Simulation summary

| Crystal | Space group | Theory | 11 component of the elastic stiffness tensor in Voigt notation [GPa] | 12 component of the elastic stiffness tensor in Voigt notation [GPa] | 44 component of the elastic stiffness tensor in Voigt notation [GPa] | experiment |
|---|---|---|---|---|---|---|
| L12 LaSn3 | Pm-3m | r²SCAN | 79.2 | 49.3 | 33.9 | C11 = 70.5 GPa (295 K, inelastic neutron scattering), C12 = 42 GPa (295 K, inelastic neutron scattering), C44 = 33.5 GPa (295 K, inelastic neutron scattering) |